Computed values

[hybrid DFT (HSE06)] Tl3NbSe2S2 (#42): calculated minimum vertical gap between the valence and conduction bands = 2.32 eV, calculated fundamental gap including spin–orbit effects = 2.01 eV, calculated smallest direct gap including spin–orbit coupling (SOC) = 2.12 eV
[hybrid DFT (HSE06)] Ca3PdSb2 (Pnma): calculated minimum vertical gap between the valence and conduction bands = 0.68 eV, calculated fundamental gap including spin–orbit effects = 0.58 eV, calculated smallest direct gap including spin–orbit coupling (SOC) = 0.66 eV
[hybrid DFT (HSE06)] Hg2CdGeF6 (#12): calculated minimum vertical gap between the valence and conduction bands = 3.34 eV, calculated fundamental gap including spin–orbit effects = 3.16 eV, calculated smallest direct gap including spin–orbit coupling (SOC) = 3.30 eV
[hybrid DFT (HSE06)] C8H7ClO2S (#14): calculated minimum vertical gap between the valence and conduction bands = 3.99 eV, calculated fundamental gap including spin–orbit effects = 3.97 eV
[hybrid DFT (HSE06)] RbZrVF7 (Cmcm): calculated minimum vertical gap between the valence and conduction bands = 3.47 eV
[hybrid DFT (HSE06)] AgAuNb2S4 (P-3m1): calculated minimum vertical gap between the valence and conduction bands = 1.06 eV, calculated fundamental gap including spin–orbit effects = 0.09 eV, calculated smallest direct gap including spin–orbit coupling (SOC) = 1.06 eV
[hybrid DFT (HSE06)] Cu(IO3)(OH) (#62): calculated minimum vertical gap between the valence and conduction bands = 4.10 eV, calculated fundamental gap including spin–orbit effects = 4.07 eV
[hybrid DFT (HSE06)] Ra2CrNpO6 (radium chromium neptunium oxide) (#225): calculated minimum vertical gap between the valence and conduction bands = 3.07 eV
[DFT (r2SCAN)] FrBi(SeO4)2 (#148): calculated minimum vertical gap between the valence and conduction bands = 3.89 eV, calculated fundamental gap including spin–orbit effects = 3.40 eV, calculated smallest direct gap including spin–orbit coupling (SOC) = 3.46 eV
[hybrid DFT (HSE06)] Ba3Ga2Bi4 (C2/c): calculated minimum vertical gap between the valence and conduction bands = 0.42 eV, calculated fundamental gap including spin–orbit effects = 0.00 eV
[hybrid DFT (HSE06)] AgMoAsO6 (#163): calculated minimum vertical gap between the valence and conduction bands = 1.27 eV, calculated fundamental gap including spin–orbit effects = 0.99 eV, calculated smallest direct gap including spin–orbit coupling (SOC) = 1.23 eV
[r²SCAN+rVV10] C5H12GaN (P21/c): calculated minimum vertical gap between the valence and conduction bands = 5.08 eV
[hybrid DFT (HSE06)] Ba2GeSe5 (P21/c): calculated minimum vertical gap between the valence and conduction bands = 2.08 eV, calculated fundamental gap including spin–orbit effects = 2.04 eV
[hybrid DFT (HSE06)] RbK5O3 (rubidium potassium oxide) (#12): calculated minimum vertical gap between the valence and conduction bands = 1.84 eV, calculated fundamental gap including spin–orbit effects = 1.76 eV
[hybrid DFT (HSE06)] Li4PuO5 (lithium plutonium oxide) (#87): calculated minimum vertical gap between the valence and conduction bands = 2.87 eV
[hybrid DFT (HSE06)] C7H5CuN5O3 (#2): calculated minimum vertical gap between the valence and conduction bands = 4.02 eV
[hybrid DFT (HSE06)] Rb2LaGaO4 (rubidium lanthanum gallium oxide) (#82): calculated minimum vertical gap between the valence and conduction bands = 4.65 eV, calculated fundamental gap including spin–orbit effects = 4.47 eV
[hybrid DFT (HSE06)] Ag2FeI4 (I-42m): calculated minimum vertical gap between the valence and conduction bands = 2.92 eV, calculated fundamental gap including spin–orbit effects = 2.68 eV
[hybrid DFT (HSE06)] CaGaAlS4 (calcium gallium aluminum sulfide) (#63): calculated minimum vertical gap between the valence and conduction bands = 2.85 eV, calculated fundamental gap including spin–orbit effects = 2.80 eV
[hybrid DFT (HSE06)] CePS4 (#142): calculated minimum vertical gap between the valence and conduction bands = 3.48 eV
[hybrid DFT (HSE06)] NaCrHfO4 (sodium chromium hafnium oxide) (#74): calculated minimum vertical gap between the valence and conduction bands = 4.63 eV, calculated fundamental gap including spin–orbit effects = 4.58 eV
[GW (G₀W₀@r²SCAN)] high-temperature monoclinic BiPO4: calculated minimum vertical gap between the valence and conduction bands = 6.49 eV, QP weight at the VBM = 0.79, renormalisation factor Z at the conduction-band minimum = 0.84, calculated fundamental gap including spin–orbit effects = 5.59 eV, calculated smallest direct gap including spin–orbit coupling (SOC) = 5.72 eV [lab value: optical gap = 4.2 eV (from a Tauc plot for an indirect gap, at an unstated temperature, by diffuse reflectance, on a powder)]
[hybrid DFT (HSE06)] Na3Bi2UTe6 (C2/m): calculated minimum vertical gap between the valence and conduction bands = 1.66 eV
[hybrid DFT (HSE06)] K3Mn2SnBr9 (potassium manganese tin bromide) (#164): calculated minimum vertical gap between the valence and conduction bands = 3.45 eV, calculated fundamental gap including spin–orbit effects = 2.95 eV
[hybrid DFT (HSE06)] C13H16O5 (C2): calculated minimum vertical gap between the valence and conduction bands = 5.29 eV, calculated fundamental gap including spin–orbit effects = 5.21 eV
[hybrid DFT (HSE06)] Sr2P7I (#198): calculated minimum vertical gap between the valence and conduction bands = 2.81 eV, calculated fundamental gap including spin–orbit effects = 2.77 eV, calculated smallest direct gap including spin–orbit coupling (SOC) = 2.79 eV
[hybrid DFT (HSE06)] GaH2Cl3 (Cmcm): calculated minimum vertical gap between the valence and conduction bands = 4.63 eV, calculated fundamental gap including spin–orbit effects = 4.63 eV
[r²SCAN+rVV10] SbNS2Cl8 (#14): calculated minimum vertical gap between the valence and conduction bands = 2.11 eV, calculated fundamental gap including spin–orbit effects = 2.11 eV
[r²SCAN+U] PuO(PO4) (#62): calculated minimum vertical gap between the valence and conduction bands = 1.66 eV, calculated fundamental gap including spin–orbit effects = 1.38 eV
[hybrid DFT (HSE06)] PtSeO3 (C2/m): calculated minimum vertical gap between the valence and conduction bands = 2.14 eV, calculated fundamental gap including spin–orbit effects = 2.00 eV, calculated smallest direct gap including spin–orbit coupling (SOC) = 2.03 eV
[r²SCAN+rVV10] FrInBr3 (francium indium bromide) (#147): calculated minimum vertical gap between the valence and conduction bands = 3.10 eV, calculated fundamental gap including spin–orbit effects = 3.02 eV, calculated smallest direct gap including spin–orbit coupling (SOC) = 3.07 eV
[hybrid DFT (HSE06)] Lu3Ga5O12 garnet: calculated minimum vertical gap between the valence and conduction bands = 5.21 eV, calculated fundamental gap including spin–orbit effects = 5.16 eV [lab value: optical gap = 5.53 eV (295 K, absorption onset)]